Simulation summary

monoclinic ordered Hf0.5Zr0.5Se2 (Pc) was studied in DFT-PBE, where its Se-site bond distance averaged over the first neighbor shell equals 2.763 Å. Within rigid-ion Morse (force field), orthorhombic ordered Sn0.5Si0.5O2 (Cmmm) ((010) plane strained biaxially by -1%) is found to have a lowest optical phonon frequency at Γ (imaginary shown as negative) of -197.8 cm⁻¹. B2 CoFe (at a pressure of 3 GPa) was studied in DFT-PBEsol (remark: without LO-TO splitting), where its ω_max(Γ) equals 263 cm⁻¹. Ir was studied in DFT-PBE, where its volume per atom equals 14.5 Å^3/atom. In experiments on Ir (Fm-3m), the volume is 14.15 Å³/atom (diffraction). monoclinic ordered Sn1.5Ge1.5N4 (C2) was studied in GLLB-SC (remark: doubtful), where its direction-averaged hole mass m_h (harmonic mean) equals 1.860 m_0. trigonal AuCuSn2 (P-3m1) (-3.6% [0001] uniaxial strain, lateral dimensions fixed) was studied in DFT-PBEsol, where its lowest optical phonon frequency at Γ (imaginary shown as negative) equals 83.85 cm⁻¹. Mg2CdZn2Te5 (Imm2) was studied in MACE-MPA-0 (machine-learned potential) (remark: without LO-TO splitting), where its ω_max(Γ) equals 261 cm⁻¹. tetragonal Fe2CoPd (P4/mmm) (lattice parameters set to Fe2CoNi values) was studied in DFT-PBEsol (remark: without LO-TO splitting), where its ω_max(Γ) equals 301 cm⁻¹. Within DFT-r2SCAN, cubic Hf4CN3 (Pm-3m) ((001) plane strained biaxially by -0.5%) is found to have a mass density of 13.72 g/cm³, a mean nearest-neighbor separation of 2.260 Å, a shortest N nearest-neighbour distance of 2.260 Å, a distance from N to its farthest first-shell neighbor of 2.275 Å and an out-of-plane strain ε_⊥ for the (001) orientation of 0.202 %. rhombohedral Y2ScInN4 (R-3m) ((10-10) plane strained biaxially by +3%) was studied in DFT-PBE, where its direction-averaged hole mass m_h (harmonic mean) equals 0.437 m_0, its strain energy E_s equals 23.30 meV per atom and its average in-plane stress (tensile positive) equals 8.734 GPa. tetragonal GdAu4C4 (P4_2/nnm) was studied in PBE+U, where its volume per atom equals 19.3 Å^3/atom. Within PET-OMAD-S (machine-learned potential), HgZnSe2 (R3m) is found to have a lowest optical phonon frequency at Γ (imaginary shown as negative) of 31.30 cm⁻¹. orthorhombic ordered Ge0.25Si0.75C (Pmm2) ((001) plane strained biaxially by -1%) was studied in DFT (LDA), where its volume per atom equals 10.6 Å^3/atom. monoclinic VTi2S2Se4 (C2/m) was studied in PBE+D3(BJ), where its ΔH_f equals -1.05 eV per atom. trigonal Ga3AlIn2N6 (P31m) was studied in PET-OMat-S+D3(BJ) (machine-learned potential), where its G_Hill equals 87.12 GPa, its Hill-averaged Young's modulus equals 221.0 GPa, its C11 equals 283.7 GPa, its C12 equals 107.1 GPa, its C13 equals 85.01 GPa and its C33 equals 308.9 GPa. Within MACE-MPA-0 (machine-learned potential), tetragonal Rh2NiAgAl12 (I4/mmm) is found to have a volume per atom of 15.4 Å^3/atom.